Calculated properties

formula, space group, system, method, remark, mean atomic volume [Å³ per atom], experiment
A15 V3Si, Pm-3n, -, PET-OMAD-S (machine-learned potential), -, 12.5, volume = 13.15 Å³/atom (diffraction)
Ag6Sn, R-3m, -, r²SCAN, -, 18.2, -
HfAuZn4, F-43m, -, GGA-PBEsol, -, 15.3, -
YSc2AlN4, C2/m, -1% equibiaxial strain in (010), r²SCAN, -, 11.4, -
AgC4N3, Ima2, +0.8% equibiaxial strain in (010), r2SCAN+D3(BJ), -, 14.9, -
rock-salt ScP, Fm-3m, -, rev-vdW-DF2, -, 18.5, volume = 18.74 Å³/atom (diffraction)
SbB3N2P2, P3m1, -, r²SCAN, -, 11.5, -
C4Br2F6Te, C2/c, at 3 GPa, HSE06+D3, -, 15.6, -
ReFe2Si3, Cmmm, -, r²SCAN, doubtful, 14.5, -
NbW6Al, P4/mmm, +2.4% biaxial strain in the (001) plane, CHGNet 0.3.0 (machine-learned potential), -, 16.4, -
LuAsSb, P4/nmm, -, HSE12s+SOC, -, 24.2, -
hexagonal-diamond Ge, P63/mmc, -, r²SCAN, -, 22.8, "Ge (Fd-3m): volume = 22.64 Å³/atom (298 K, diffraction)"